Simulation summary

Formula & Symmetry & System & Theory & Remark & Calculated energy gap [eV] & measured \\
\hline
tetragonal TiCaO3 & #140 & - & HSEsol & - & 3.74 & TiCaO3 (perovskite): band gap = 3.5 eV (approximate value) \\
RhBr3 & #12 & sheet, 2-layer stack & DFT (LDA) & - & 1.25 & - \\
(100) GaNi8Pt2 surface & #12 & 12.3 Å thick & HSEsol & - & 0.00 & - \\
LaAgOSe & P4/nmm & (101) surface, 11.2 Å film & HISS+SOC & - & 2.25 & - \\
Pd7ScGe2 & #139 & - & optPBE-vdW & - & 0.00 & - \\
Bi2Mg2KRb & #99 & - & DFT-HSE06 & - & 0.92 & - \\
Zn2In2S5 & R3m & sheet, 2 layers & PBEsol+D3(BJ) & - & 0.00 & bulk Zn2In2S5 (IIIa, R3m): band gap = 2.65 eV (77 K, direct, E perpendicular to c, reflection) \\
(11-20) Cd4NaP3 surface & #166 & 8.6 Å thick & sX-LDA & - & 0.67 & Cd4NaP3 (R-3m): band gap = 1.0 eV (nanostructure, diffuse reflectance) \\
(001) Ti6CO2 surface & #58 & 13.3 Å thick & r2SCAN+D3(BJ)-ATM & - & 0.00 & - \\
(100) ReCs3O4 surface & #121 & 16.8 Å thick & DFT-HSE06 & - & 1.92 & - \\
(100) In2La4O surface & #139 & 4.9 Å thick & DFT-HSE06 & - & 0.00 & - \\
MnTeMoO6 & P21212 & - & PBEsol+DMFT & not the ground state & 2.62 & - \\